* MgO8Si2Zn3 (#44): GAM calculated widest gap near the Fermi level 2.780 eV, calculated gap between filled and empty levels 2.780 eV
* rhombohedral perovskite AlBiO3, antimony-on-bismuth substitution (SbBi), with 12.5% antimony: TASK calculated widest gap near the Fermi level 4.123 eV, calculated gap between filled and empty levels 4.123 eV
* AsCuGa2Se2 (#119), bromine-on-selenium substitution (BrSe), site fraction 1/10: HSE06 hybrid DFT calculated widest gap near the Fermi level 0.759 eV, calculated gap between filled and empty levels 0.000 eV
* As2CdCs2Sr (#115): r2SCAN+D3(BJ) calculated widest gap near the Fermi level 1.063 eV, calculated gap between filled and empty levels 1.063 eV
* NiO8Pt3, neutral nickel-on-platinum antisite defect (NiPt) in a sheet, 36-atom simulation cell: HSE06 hybrid DFT calculated widest gap near the Fermi level 2.160 eV, calculated gap between filled and empty levels 2.160 eV
* B2MnO6Sr (#148), neutral oxygen vacancy defect (VO), 40-atom simulation cell: GGA-PBEsol calculated widest gap near the Fermi level 0.545 eV, calculated gap between filled and empty levels 0.545 eV
* O5SiSr3 (#130), gallium-on-silicon substitution (GaSi), site fraction 1/4: HSE06 hybrid DFT (remark: doubtful: the run may have ended in a false, metastable or unconverged electronic or spin state) calculated widest gap near the Fermi level 5.040 eV, calculated gap between filled and empty levels 0.000 eV, largest spin moment on one atom 0.260 μB
* Ag2SiS3 (P21/c): M06-SX calculated widest gap near the Fermi level 2.757 eV, calculated gap between filled and empty levels 2.757 eV
* chalcopyrite AgGaSe2 (I-42d), C substituting for Se, 1 in 16: r2SCAN+D3(BJ) calculated widest gap near the Fermi level 0.741 eV, calculated gap between filled and empty levels 0.106 eV; vs experiment: undoped AgGaSe2 (I-42d): band gap = 1.83 eV
* Ba2AlTaO6 (Fm-3m), neutral H interstitial, 40-atom cell: HSE06 hybrid DFT calculated widest gap near the Fermi level 4.937 eV, calculated gap between filled and empty levels 0.000 eV
* Cs3H5Zn (#140), mercury-on-zinc substitution (HgZn), site fraction 1/4: HSE06 hybrid DFT calculated widest gap near the Fermi level 3.730 eV, calculated gap between filled and empty levels 3.730 eV
* O6RhRuSr2 (#148), neutral hydrogen in an interstitial position (H_i), 30-atom simulation cell: HSE06 hybrid DFT calculated widest gap near the Fermi level 0.978 eV, calculated gap between filled and empty levels 0.978 eV, net spin moment of the cell 8 μB, largest spin moment on one atom 2.020 μB
* CuCd2GaTe4 (I-42m), In substituting for Cd, 1 in 8: r2SCAN meta-GGA calculated widest gap near the Fermi level 0.578 eV, calculated gap between filled and empty levels 0.000 eV
* Mg25Sn2Te27 (#8), close dopant pair: r2SCAN meta-GGA calculated widest gap near the Fermi level 1.502 eV, calculated gap between filled and empty levels 1.502 eV
* Ta2NbVO10 (Amm2), neutral V interstitial, 28-atom cell: OFR2 (remark: doubtful) calculated widest gap near the Fermi level 1.696 eV
* S4Se2Sn3, neutral selenium vacancy defect (VSe) in a sheet, 27-atom simulation cell: HSE06@PBE calculated widest gap near the Fermi level 1.408 eV, calculated gap between filled and empty levels 1.408 eV
* O5VY2 (#15), sulfur-on-oxygen substitution (S_O) (site 2 of 5), site fraction 1/20: HSE06 hybrid DFT calculated widest gap near the Fermi level 2.495 eV, calculated gap between filled and empty levels 2.495 eV, net spin moment of the cell 4 μB, largest spin moment on one atom 0.769 μB
* Ga2InP3 (#115), neutral gallium vacancy defect (VGa) (site 1 of 2), 24-atom simulation cell: HSE06 hybrid DFT (remark: doubtful: a missing or small moment may come from starting with too little spin, or none) calculated widest gap near the Fermi level 1.533 eV
* FeS6Se9Zn14 (#1): HSE06 hybrid DFT calculated widest gap near the Fermi level 2.483 eV, calculated gap between filled and empty levels 2.483 eV, largest spin moment on one atom 3.551 μB
* Ba3Mn2O9W (#164): SCAN0 (remark: doubtful) calculated widest gap near the Fermi level 1.199 eV, calculated gap between filled and empty levels 1.199 eV
* orthorhombic AlO3Y, selenium-on-aluminum substitution (SeAl), site fraction 1/8: r2SCAN meta-GGA (remark: doubtful) calculated widest gap near the Fermi level 1.845 eV
* Cd2Mg3Se8Zn3 (#6), chlorine-on-selenium substitution (ClSe) (site 7 of 8), site fraction 1/16: DFT-LDA calculated widest gap near the Fermi level 0.975 eV, calculated gap between filled and empty levels 0.000 eV
* AgCdCuSe4Sn (#82), sulfur-on-selenium substitution (SSe), site fraction 1/20: HSE06 hybrid DFT calculated widest gap near the Fermi level 0.722 eV, calculated gap between filled and empty levels 0.722 eV
* BFS (#38), chlorine-on-sulfur substitution (ClS), site fraction 1/8: r2SCAN+D3(BJ) (remark: doubtful: the moment doesn't fit the electron count, so bands are partly filled on this k-mesh) calculated widest gap near the Fermi level 2.523 eV, calculated gap between filled and empty levels 0.000 eV